Task: estimate the HSE06 hybrid DFT result for HfThCl8 in I-4m2.
Answer: calculated smallest direct gap 4.698 eV

Q: What does HSE06 hybrid DFT give for Au2Br3IK6 in No. 5?
A: The calculated smallest direct gap is 3.861 eV.

Q: What does DFT (PBEsol) give for C2CsKPd in No. 156 (with the lattice vectors of RbKPdC2)?
A: The calculated smallest direct gap is 1.695 eV.

Q: What does optB86b-vdW give for BaCl2O4Sb2Sr in No. 38?
A: The calculated smallest direct gap is 3.103 eV.

Q: What does SCAN+rVV10 give for Au3FrS2 in No. 164?
A: The calculated smallest direct gap is 2.321 eV.

Task: estimate the DD-r2SCANH result for N6PTaZn4 in No. 8.
Answer: calculated smallest direct gap 4.393 eV

Q: What does HSE06 hybrid DFT give for AlInP2 in No. 156 (ε_biax = +3% in the (0001) plane, all other strains zero)?
A: The calculated smallest direct gap is 2.109 eV.
In experiments on Al0.5In0.5P (alloy, F-43m), the smallest direct gap is 2.69 eV (film, 5 K).

Task: estimate the HSE06 hybrid DFT result for BaBi2O6Zr in No. 148.
Answer: calculated smallest direct gap 4.070 eV

Task: estimate the DD-r2SCANH result for CdHgMg2Se4 in No. 6 (with the lattice vectors of Mg2CdHgTe4).
Answer: calculated smallest direct gap 2.080 eV

Task: estimate the HSE06 hybrid DFT result for AgAlMg2Te4 in No. 121.
Answer: calculated smallest direct gap 2.620 eV

Q: What does DFT-LDA give for rock-salt ClNa in No. 225 (+1.6% isotropic strain within the (110) plane)?
A: The calculated smallest direct gap is 5.036 eV.
Measurements on unstrained ClNa (Fm-3m) find a band gap of 8.8 eV (single crystal, approximate, from Wannier-Mott exciton series limit).

Q: What does r2SCANh give for GeO8SiZr2 in No. 119 (-1% isotropic strain within the (110) plane)?
A: The calculated smallest direct gap is 6.414 eV.

Task: estimate the QSGW result for AgTlS in P3m1 (on the lattice of KTlS).
Answer: calculated smallest direct gap 1.496 eV

Q: What does DFT-LDA give for Br3Y in No. 12?
A: The calculated smallest direct gap is 3.409 eV.

Q: What does HSE06 hybrid DFT give for Ga4P4SZn in No. 160?
A: The calculated smallest direct gap is 2.402 eV and the mh* (harmonic average over directions) is 0.290 m_e.

Q: What does DD-RSH-CAM give for ZnPSe2S in P-1?
A: The calculated smallest direct gap is 3.141 eV.